Computed values

Ni5O8 (P3121) / r2SCAN+U / mean atomic volume: 9.5 Å³/atom
titanium dioxide (Pbca) / r2SCAN / mean atomic volume: 9.4 Å³/atom [measured: TiO2 (P42/mnm): volume 10.39 Å³/atom (diffraction)]